Computed values

DFT-HSE06 gives Na6AsPS8 in Pm (+1% uniaxial strain along [001]) a calculated band gap of 3.43 eV. GW (G0W0@PBE) predicts that powellite (calcium molybdate) ([110], [001] shear strain component = +2.25%) has a calculated band gap of 5.60 eV. Experiment gives unstrained CaMoO4 (I41/a) a band gap of 3.87 eV (powder, optical band gap). DFT-HSE06 predicts that FeNb$_{2}$TeS$_{5}$ in Cm has a calculated band gap of 0.00 eV. DFT-HSE06 gives C$_{14}$H$_{18}$Br$_{2}$At$_{2}$N$_{2}$ in P$\bar{1}$ a calculated band gap of 3.54 eV. DFT-HSE06 predicts that In5Ga3Te8 in Pm has a calculated band gap of 0.00 eV. DFT-r2SCAN predicts that Hg8SeTe7 in Pmm2 (+2.4% biaxial strain in the (001) plane) has a calculated band gap of 0.00 eV. SCAN gives Sr2WO4 in I4/mmm (+3% biaxial strain in the (100) plane) a calculated band gap of 0.00 eV. DFT-HSE06 predicts that Ba$_{3}$Mn$_{2}$O$_{5}$ in Immm has a calculated band gap of 0.00 eV. DFT-r2SCAN predicts that TiAl$_{2}$ in I4$_{1}$/amd (ε$_{biax}$ = +3% in the (001) plane, all other strains zero) has a calculated band gap of 0.00 eV. AM05 gives Rh in Fm-3m (+2% biaxial strain in the (110) plane, other dimensions held) a calculated band gap of 0.00 eV. In experiments on unstrained Rh (Fm-3m), the band gap is 0 eV (a metal, no gap). r2SCANh gives Mg$_{2}$Cd$_{5}$Se$_{7}$ in R3m a calculated band gap of 1.96 eV. rev-vdW-DF2 predicts that PdNb$_{2}$Se$_{6}$ in C2/m has a calculated band gap of 0.00 eV. DFT-PBEsol gives Ba3ZnTaNbO9 in P3m1 a calculated band gap of 3.12 eV. MS-B86bl predicts that MgLa$_{2}$SnO$_{6}$ in R$\bar{3}$ has a calculated band gap of 4.67 eV. DFT-HSE06 predicts that V$_{2}$MoSe$_{6}$ in P$\bar{6}$m2 (under uniaxial strain of +2% in the [11$\bar{2}$0] direction) has a calculated band gap of 0.24 eV. DFT-HSE06 gives Li2Au2SeS in C2/m a calculated band gap of 1.85 eV. DFT-HSE06 gives Cs$_{2}$GaInI$_{6}$ in P4/mmm (constrained to the Cs$_{2}$LuInI$_{6}$ lattice) a calculated band gap of 0.00 eV. DFT (LDA) predicts that Pb$_{4}$GeSe$_{4}$Te in R3m has a calculated band gap of 0.24 eV. DFT-HSE06 gives Ba$_{2}$GaO$_{3}$Br in P4/nmm (constrained to the Ba$_{2}$InO$_{3}$Br lattice) a calculated band gap of 2.83 eV. DFT-HSE06 gives Ni$_{2}$AuAl$_{4}$ in R$\bar{3}$m a calculated band gap of 0.00 eV. DFT-HSE06 predicts that Au$_{3}$Li$_{7}$ in C2/m has a calculated band gap of 0.00 eV. DFT-HSE06 gives Mo$_{2}$Pt$_{2}$Se$_{5}$Te$_{3}$ in P3m1 a calculated band gap of 0.00 eV. DFT-r2SCAN predicts that Ni2CoAl3 in Cmmm has a calculated band gap of 0.00 eV. CAM-B3LYP gives Cs$_{2}$Tl$_{2}$NiPdSe$_{4}$ in Pmm2 a calculated band gap of 3.31 eV.